According to HSE06+BSE, CsPN$_2$ in Fd$\bar{3}$m has a refractive index at 589 nm with excitons of 2.242. According to G0W0+BSE, Mg2SiO4 in P-3m1 (+1.5% biaxial strain in the (0001) plane, other dimensions held) has a refractive index at 589 nm with excitons of 1.668. As measured, unstrained Mg2SiO4 (forsterite) has a refractive index of 1.65 (approximate mean index). According to HSE06+BSE, MgInAlO$_4$ in R3m (-1% uniaxial strain along [0001]) has a refractive index at 589 nm with excitons of 1.894. At the HSE06+BSE level, Al$_2$SnO$_5$ in Cmcm shows a refractive index at 589 nm with excitons of 1.895. According to HSE06+BSE, K$_2$NaInI$_4$ in P2/m (+1.5% uniaxial strain along [010]) has a refractive index at 589 nm with excitons of 2.320. At the HSE06+BSE level, ZnTa$_2$O$_6$ in Imm2 shows a refractive index at 589 nm with excitons of 2.409. According to HSE06+BSE, spinel ZnGa$_2$O$_4$ has a refractive index at 589 nm with excitons of 1.965. When ZnGa2O4 (Fd-3m) is measured, the refractive index is 1.936 (spinel, single crystal, at 800 nm, ellipsometry). At the HSE06+BSE level, TlF in P4/nmm (at 1.5 GPa) shows a refractive index at 589 nm with excitons of 2.684. As measured, TlF (Pbcm) at ambient pressure has a refractive index of 2.055 (at 589 nm). According to HSE06+BSE, SrBrCl in F$\bar{4}$3m has a refractive index at 589 nm with excitons of 1.927. According to G0W0+BSE, SrGeN2 in I-42d has a refractive index at 589 nm with excitons of 2.427. At the HSE06+BSE level, MgHfO$_3$ in R$\bar{3}$ (on the lattice of CdHfO3) shows a refractive index at 589 nm with excitons of 2.044. At the HSE06+BSE level, wurtzite ZnS (+1.2% uniaxial strain along [11-20]) shows a refractive index at 589 nm with excitons of 2.605. When unstrained ZnS (F-43m) is measured, the refractive index is 2.37 (at 589 nm). At the G0W0+BSE level, SrCa2PbTeSe3 in Pm shows a refractive index at 589 nm with excitons of 2.862. At the HSE06+BSE level, AuAlSe2 in P42/m shows a refractive index at 589 nm with excitons of 2.549. At the G0W0+BSE level, Li$_2$H$_4$O$_2$BrI in Pmm2 (-0.5% uniaxial strain along [001]) shows a refractive index at 589 nm with excitons of 1.813. At the G0W0+BSE level, Mg$_2$ZnO$_3$ in Cc shows a refractive index at 589 nm with excitons of 1.784.